Calculated properties

DFT (PBEsol) predicts that Nb2In7C [R-3m] has an atomic volume of 21.2 Å³ per atom.
DFT (r2SCAN) predicts that orthorhombic AgInSnS4 [Imma] has an atomic volume of 22.6 Å³ per atom.
r2SCAN+rVV10 gives Na2Te5 [P-1] an atomic volume of 32.3 Å³ per atom.
DFT (r2SCAN) gives YPd3B [Pm-3m] an atomic volume of 15.8 Å³ per atom.
DFT (r2SCAN) predicts that Ta2Mo [P-3m1] has an atomic volume of 17.2 Å³ per atom.
DFT (r2SCAN) gives tetragonal TiVW4 [P4/mmm] an atomic volume of 15.4 Å³ per atom.
r2SCAN+rVV10 gives Ge2Se3 [P21] an atomic volume of 29.7 Å³ per atom.
r2SCAN+rVV10 predicts that tetragonal CuGaGeTe4 [I-4] has an atomic volume of 29.3 Å³ per atom.
hybrid DFT (HSE06) predicts that cubic Cs3AlF6 [Fm-3m] has an atomic volume of 20.3 Å³ per atom. In the lab, Cs3AlF6 (Fm-3m) shows a volume of 20.26 Å³/atom (diffraction).
DFT (PBE) predicts that tetragonal LiYO2 has an atomic volume of 13.0 Å³ per atom. In the lab, LiYO2 (P21/c) shows a volume of 12.87 Å³/atom (diffraction).
DFT (r2SCAN) predicts that rhombohedral AlTi4N5 [R3m] has an atomic volume of 9.7 Å³ per atom.
DFT (r2SCAN) predicts that orthorhombic Sr2Zr(CN2)4 [Pmna] has an atomic volume of 16.5 Å³ per atom.
r2SCAN+rVV10 gives KNaCd2P2 [Pmma] an atomic volume of 24.9 Å³ per atom.
DFT (r2SCAN) gives CuAlTe2 [I-42d] an atomic volume of 27.4 Å³ per atom.
r2SCAN+rVV10 gives hexagonal ThBeC [P63/mmc] an atomic volume of 13.6 Å³ per atom.
DFT (r2SCAN) predicts that orthorhombic Na5(HPO4)(PO4) [Pmn21] has an atomic volume of 13.2 Å³ per atom.
r2SCAN+rVV10 predicts that orthorhombic Sb2Se3 [Pnma] has an atomic volume of 27.8 Å³ per atom. As measured, Sb2Se3 (Pnma) has a volume of 26.92 Å³/atom (diffraction).
r2SCAN+rVV10 predicts that cubic K4SrU3O12 [Im-3m] has an atomic volume of 16.3 Å³ per atom. As measured, it has a volume of 16.23 Å³/atom (diffraction).
r2SCAN+rVV10 gives β-V2O5 an atomic volume of 11.1 Å³ per atom. Experimentally, V2O5 (Pmmn) has a volume of 12.65 Å³/atom (diffraction).
rev-vdW-DF2 predicts that rhombohedral CdSb2Br2 [R-3m] (treated as non-magnetic) has an atomic volume of 32.5 Å³ per atom.
DFT (r2SCAN) predicts that LiZrPt2 [Fm-3m] has an atomic volume of 16.3 Å³ per atom.
DFT (r2SCAN) gives orthorhombic KPdH2 [Cmcm] an atomic volume of 18.5 Å³ per atom.
hybrid DFT (HSE06) gives pyrochlore In2Ge2O7 an atomic volume of 10.4 Å³ per atom. Measurements on In2Ge2O7 (C2/m) find a volume of 12.73 Å³/atom (300 K, diffraction).
r2SCAN+rVV10 predicts that Zr3AuN [I4/mcm] has an atomic volume of 17.4 Å³ per atom.